CsV2P2 in I4/mmm by PBEsol (remark: doubtful: it includes the strain energy of another functional's geometry) → enthalpy of formation -0.53 eV per atom
6H-SiC, starting from the P63mc structure by revPBE → computed VBM–CBM gap 2.05 eV [experiment: band gap 3.0 eV (6H, UV-Vis-NIR transmission)]
MgZnW2O6 in R3 by BLYP → enthalpy of formation -2.03 eV per atom
Ti3AlC2 in P63/mmc by LDA (remark: doubtful: it includes the strain energy of another functional's geometry) → enthalpy of formation -0.83 eV per atom
Li8SrCaB4O12 in P2/m, shear strain of +3% between the [001] and [010] directions by PBE → computed VBM–CBM gap 4.58 eV
ordered Ga0.5Al0.5N in R3m by PBEsol → K0 195 GPa
pretulite (ScPO4), -0.5% equibiaxial strain in (001) by LDA (remark: doubtful) → electron effective mass 1.79 m0
ZnHgSeTe in Pmm2 by PET-MAD-S 1.6 (machine-learned potential) → atomic volume 28.8 A^3/atom
HfNbGe2O8 in P-4m2, at a pressure of 1.5 GPa by PBE → computed VBM–CBM gap 0.00 eV
Ba3HfTi2O9 in Pmm2 by r2SCAN → computed VBM–CBM gap 2.55 eV
HfVN2 in Pmmm by PBE → enthalpy of formation -1.36 eV per atom
In3GaN4 in P3m1 by PET-MAD-S 1.6 (machine-learned potential) → enthalpy of formation -0.21 eV per atom
cubic PbHfO3 in Pm-3m by PBE (remark: without LO-TO splitting) → maximum zone-center phonon frequency (no LO-TO splitting) 546 1/cm
Al5P4As in I-4 by PBEsol → computed lowest direct bandgap 1.825 eV
Ta4BC in I422 by PET-OMAD-S (machine-learned potential) → modulus of rigidity (Hill average) 147.5 GPa, isotropic Young's modulus in the Voigt–Reuss–Hill (VRH) scheme 371.6 GPa, elastic constant C11 482.0 GPa, elastic constant C12 126.3 GPa, elastic constant C13 177.7 GPa, elastic constant C33 396.5 GPa
Ba5P4 in Pnma, uniaxial strain ∥ [001]: +0.8% by B3LYP → computed lowest direct bandgap 2.349 eV
Sr2Pd4As2SbP in P4mm, +2.4% biaxial strain in the (100) plane by PBE → atomic volume 21.3 A^3/atom
β-Cr2N in P-31m, -0.75% equibiaxial strain in (0001) by LDA → density of states N(E) averaged over approximately EF ± 0.2 eV 1.030 states/eV per atom
Nd2CuO4 in I4/mmm, +1.5% equibiaxial strain in (001) by LDA → density of states N(E) averaged over approximately EF ± 0.2 eV 3.052 states/eV per atom, spin polarization around the Fermi energy 97.46 %, largest local spin magnetic moment μ_spin 2.839 Bohr magnetons [experiment: Nd2CuO4 (I4/mmm): ordered moment 1.3 μB (for Nd, roughly, at 0.4 K, by neutron scattering, on a single crystal)]
CsKMn2F6 in P4/mmm by PBE+U → enthalpy of formation -3.02 eV per atom
Fe3Ni2 in P4/mmm, +2.4% biaxial strain in the (001) plane by PET-OMat-S (machine-learned potential) → atomic volume 11.6 A^3/atom
HgGeSb2 in R3m by MACE-MPA-0 (machine-learned potential) → modulus of rigidity (Hill average) 9.75 GPa, isotropic Young's modulus in the Voigt–Reuss–Hill (VRH) scheme 27.12 GPa, elastic constant C11 59.86 GPa, elastic constant C12 38.64 GPa, elastic constant C13 30.92 GPa, elastic constant C33 53.91 GPa
h-BN, uniaxial strain ∥ [11-20]: +1.6% by LDA → total energy per atom referenced to zero strain 5.886 meV/atom, axial stress under uniaxial loading (tensile positive) 13.70 GPa
B2 MgTl in Pm-3m, +1.5% equibiaxial strain in (001) by PET-MAD-S 1.6 (machine-learned potential) → total energy per atom referenced to zero strain 0.686 meV/atom, direction-averaged in-plane stress σip (positive for tension) 0.302 GPa